Formula & Space group & Case & Functional & Remark & Result & measured \\
\hline
ordered Hf0.5Ti0.5GeSi & No. 22 & +1.2% isotropic strain within the (001) plane & DFT (PBE) & - & N(E) within ~0.2 eV of E_F 0.362 states/eV per atom; strain-induced change in total energy 3.215 meV/atom; ⟨σ_∥⟩ (tension positive) 2.744 GPa & - \\
PdSe2 & Pa-3 & -1.6% uniaxial strain along [110] & DFT (PBEsol) & - & N(E) within ~0.4 eV of E_F 0.580 states/eV per atom; strain-induced change in total energy 1.083 meV/atom; uniaxial normal stress (compression negative) -1.121 GPa & - \\
In2Te3 & No. 9 & - & PET-MAD-S 1.6 (machine-learned potential) & - & atomic volume 37.1 Å³ per atom & In2Te3 (F-43m): volume = 35.18 Å³/atom (diffraction) \\
Ta2NbC3 & C2/m & +1.6% uniaxial strain along [001] & PET-OMat-S (machine-learned potential) & - & atomic volume 11.4 Å³ per atom & - \\
Mg2CdCaSe4 & No. 8 & - & DFT (PBEsol) & - & computed E_g^dir 1.942 eV & - \\
ordered BaZr0.5Ti0.5O3 & No. 123 & input geometry: Pmm2, No. 25 & DFT (PBE) & - & computed E_g 2.23 eV & BaZr0.5Ti0.5O3 (alloy, Pm-3m): band gap = 3.3 eV (diffuse reflectance) \\
CoNiSi & No. 38 & in the unit cell of PtNiSi & DFT-LDA & - & N(E) within ~0.2 eV of E_F 1.030 states/eV per atom; spin polarisation in the vicinity of the Fermi level -55.03 %; highest spin moment of any atom 1.284 μ_B & - \\
TaCrN2 & No. 44 & - & vdW-DF-cx & - & E_form -1.02 eV/atom & - \\
Cd2ZnS2Se & I-4m2 & +1% biaxial strain in the (001) plane, other dimensions held & PET-OMat-S (machine-learned potential) & - & strain-induced change in total energy 1.760 meV/atom; ⟨σ_∥⟩ (tension positive) 1.096 GPa & - \\
Au2CuInSn & No. 156 & -4.5% isotropic strain within the (11-20) plane & r2SCAN meta-GGA & - & unit cell dimension a 4.473 Å; lattice constant c 5.334 Å; calculated density 11.78 g/cm³; mean nearest-neighbour distance 2.663 Å; minimum first-shell distance around In 2.675 Å; largest In–ligand distance in the first coordination shell 3.436 Å & - \\
Zn3S2Se & No. 119 & -1.5% biaxial (001) strain at constant perpendicular cell length & HSE06@PBE & - & computed E_g^dir 2.973 eV & - \\
Mg2SiO4 & Fd-3m & -2% biaxial strain in the (001) plane & DFT (PBEsol) & - & computed E_g 5.08 eV & unstrained Mg2SiO4 (forsterite, Pnma): band gap = 8.7 eV (300 K, normal-incidence specular reflectance) \\
Sn2GeS3 & No. 164 & - & PET-OMat-S (machine-learned potential) & - & atomic volume 23.3 Å³ per atom & - \\
CuBiO3 & R-3c & - & SevenNet-0 (machine-learned potential) & - & lowest zone-centre optic mode frequency (negative when imaginary) 48.03 cm-1 & - \\
P-AuBr & - & +1.6% isotropic strain within the (001) plane & PBE+D3(BJ) & - & atomic volume 27.6 Å³ per atom & unstrained AuBr (P42/ncm): volume = 28.02 Å³/atom (diffraction) \\
TiGeSi2N4O2 & No. 1 & - & DFT-LDA & doubtful: it includes the strain energy of another functional's geometry & E_form -1.69 eV/atom & - \\
InGa2N3 & No. 156 & [11-20], [0001] shear strain component = +6.75% & HSE06@PBE & - & computed E_g 1.31 eV & - \\
NbAs & No. 109 & -3% isotropic strain within the (100) plane & PET-OMat-S (machine-learned potential) & - & atomic volume 17.3 Å³ per atom & unstrained NbAs (I41md): volume = 17.39 Å³/atom (diffraction) \\
AlGaSnO5 & No. 10 & - & DFT (PBE) & - & computed E_g 2.05 eV & - \\
ordered Sc0.5Ga0.5N & No. 166 & - & DFT (PBE) & - & computed E_g^dir 2.629 eV & - \\
KLaRu2O6 & No. 44 & - & r2SCAN meta-GGA & - & net spin moment 0.40 μ_B/atom & - \\
2H-PbI2 & - & -3.6% biaxial (0001) strain at constant perpendicular cell length & SevenNet-l3i5+D3(BJ) (machine-learned potential) & - & strain-induced change in total energy 11.74 meV/atom; ⟨σ_∥⟩ (tension positive) -1.374 GPa & - \\
FeAg3 & No. 221 & - & PET-OMat-S (machine-learned potential) & not the ground state & B_0 98 GPa & - \\
YAlGa2N4 & No. 82 & +1.6% strain applied along the [001] axis & HSE06@PBE & - & computed E_g 3.19 eV & - \\